Computed values

- Ra2VBr6 [P21/c]: r2SCAN+U+rVV10 shifted to the HSE06 gap refractive index n (λ → ∞) 1.87, electronic dielectric constant 3.48, refractive index at 589 nm 1.90, Δn(λ → ∞) 0.016, birefringence Δn at 589 nm 0.017, reciprocal dispersive power 36
- MnTiS4 [P2/m, No. 10]: r2SCAN+rVV10 shifted to the HSE06 gap refractive index n (λ → ∞) 3.77, electronic dielectric constant 14.2, refractive index at 589 nm 3.45, Δn(λ → ∞) 1.258, birefringence Δn at 589 nm 0.520, photon energy at which the direct absorption coefficient reaches 1 μm⁻¹ 0.99 eV
- boric acid (H3BO3) [P3_2, No. 145]: r2SCAN+rVV10 shifted to the HSE06 gap refractive index n (λ → ∞) 1.47, electronic dielectric constant 2.15, refractive index at 589 nm 1.47, Δn(λ → ∞) 0.121, birefringence Δn at 589 nm 0.124, reciprocal dispersive power 93; vs experiment: H3BO3 (P-1): refractive index = 1.456 (at 589 nm, middle principal value); H3BO3 (sassolite, P-1): size of the birefringence = 0.119
- Rb3ThF7 [Cm, No. 8]: r2SCAN shifted to the HSE06 gap refractive index n (λ → ∞) 1.42, electronic dielectric constant 2.02, refractive index at 589 nm 1.43, Δn(λ → ∞) 0.005, birefringence Δn at 589 nm 0.005, reciprocal dispersive power 90
- Ru2ZrSi [Fm-3m]: r2SCAN shifted to the HSE06 gap refractive index n (λ → ∞) 4.78, electronic dielectric constant 22.9, refractive index at 589 nm 5.51, photon energy at which the direct absorption coefficient reaches 1 μm⁻¹ 1.01 eV, theoretical blueshift of the absorption onset from the bandgap 0.08 eV, photon energy at which the direct absorption coefficient reaches 10 μm⁻¹ 1.52 eV
- ScTi2O5 [Cc, No. 9]: r2SCAN+U shifted to the HSE06 gap refractive index n (λ → ∞) 2.39, electronic dielectric constant 5.69, refractive index at 589 nm 2.33, Δn(λ → ∞) 0.138, birefringence Δn at 589 nm 0.985, photon energy at which the direct absorption coefficient reaches 1 μm⁻¹ 1.56 eV
- Au3TaSe4 [P-43m, No. 215]: r2SCAN+rVV10 shifted to the HSE06 gap refractive index n (λ → ∞) 2.82, electronic dielectric constant 7.93, refractive index at 589 nm 3.21, photon energy at which the direct absorption coefficient reaches 1 μm⁻¹ 1.78 eV, theoretical blueshift of the absorption onset from the bandgap 0.49 eV, photon energy at which the direct absorption coefficient reaches 10 μm⁻¹ 2.68 eV
- CsSrHF2 [P4/mmm, No. 123]: r2SCAN shifted to the HSE06 gap refractive index n (λ → ∞) 1.56, electronic dielectric constant 2.44, refractive index at 589 nm 1.58, Δn(λ → ∞) 0.002, birefringence Δn at 589 nm 0.005, reciprocal dispersive power 39